DFT results

compound, symmetry, system, theory, remark, result, measured
TaGeC2, P3m1, P3m1 order with 38% unlike pairs, LDA, -, energy of formation 0.3 eV/atom, -
trigonal AsAl3B2N6, #156, external pressure of 1.5 GPa, rev-vdW-DF2, -, theoretical band gap 0.0 eV, -
AgNaCl2, R-3m, -, PET-MAD-S 1.6 (machine-learned potential), -, elastic constant C44 13.35 GPa; Poisson's ratio (Hill average) 0.356; longitudinal speed of sound in a polycrystal 3.664 km/s; transverse speed of sound in a polycrystal 1.730 km/s; elastic Debye temperature 207.2 K, -
trigonal Co3Pt4Sn4, #156, -, SevenNet-0 (machine-learned potential), -, energy of formation -0.2 eV/atom, -
monoclinic Sm2NiRuO6, #14, -, PBE+U, -, volume 12 Å³/atom, -
Tb6Co5In2Ga15, C2/m, -, PBE, -, volume 18 Å³/atom, -
Ga4SeS3, P3m1, -, PBE+D3(BJ), -, theoretical band gap 1.3 eV, -
trigonal CuVS2, #164, -, MACE-MPA-0 (machine-learned potential), not the ground state, bulk modulus 76 GPa, -
tetragonal BaCuHfO4, #107, -, PBEsol, -, lattice constant a 3.776 Å; lattice constant c 12.90 Å; density 8.001 g/cm³; mean distance to the nearest neighbour 2.077 Å, -
GeSi9, Imm2, -, HSE06@PBE, -, theoretical smallest direct gap 1.378 eV, -
trigonal Mn2SSe, #156, -, PBEsol, not the ground state, mean Fermi velocity 1.762 10⁵ m/s; largest spin moment on one atom 4.216 μB, -
orthorhombic AuCuIn8, #21, ε_biax = -3% in the (001) plane, PBE, doubtful, density of states within about 0.2 eV of the Fermi level 0.381 states/eV per atom, -
monoclinic NbTi3O8, #10, ε_biax = -1% in the (010) plane, PBEsol, -, volume 11 Å³/atom, -
trigonal WMoS3Se, #156, external pressure of 3 GPa, PBE+D3(BJ), -, lowest optical phonon at the zone centre (negative if imaginary) 39.78 cm⁻¹, -
hexagonal NiRu2Co, #187, -, PBE, -, density of states within about 0.2 eV of the Fermi level 1.032 states/eV per atom; mean Fermi velocity 3.558 10⁵ m/s; spin polarisation near the Fermi level 8.21 %; largest spin moment on one atom 1.121 μB, -
O3-NaRhO2, -, ε_biax = -1.5% in the (0001) plane, HSE06@PBE, -, theoretical band gap 3.1 eV, "unstrained NaRhO2 (R-3m): band gap = 1.8 eV (298 K, UV-vis diffuse reflectance)"
monoclinic YSc2GaN4, #8, -, PBEsol, -, mean electron mass 0.30 m_e, -
trigonal SnGeSi2O8, #150, "P321 chemical order, 100% hetero-pairs", HSE06@PBE, -, theoretical band gap 4.7 eV, -
tetragonal SrMgBr4, #123, -, HSE06, -, theoretical band gap 3.0 eV, -
tetragonal Na3PO4, #121, in the Na3VO4 lattice, LDA, without LO-TO splitting, top optical phonon 956 cm-1, -
trigonal InBN2, #156, -, LDA, -, mean electron mass 0.17 m_e, -
Cu2ZnSnSe4, I-42m, +1.5% biaxial strain in the (100) plane, PBE, -, theoretical band gap 0.0 eV, "unstrained Cu2ZnSnSe4 (kesterite, I-4): band gap = 1.0 eV (approximate value)"
orthorhombic PdRuFe4, #67, ε_biax = +2.4% in the (001) plane, LDA, -, density of states within about 0.4 eV of the Fermi level 1.030 states/eV per atom; spin polarisation near the Fermi level -16.93 %; largest spin moment on one atom 2.796 μB, -
α-Bi2Se3, -, external pressure of 6 GPa, MACE-MPA-0+D3(BJ) (machine-learned potential), without LO-TO splitting, top optical phonon 214 cm-1, "Bi2Se3 (rhombohedral alpha, R-3m) at ambient pressure: highest zone-centre phonon = 172 cm⁻¹ (single crystal, Raman spectroscopy)"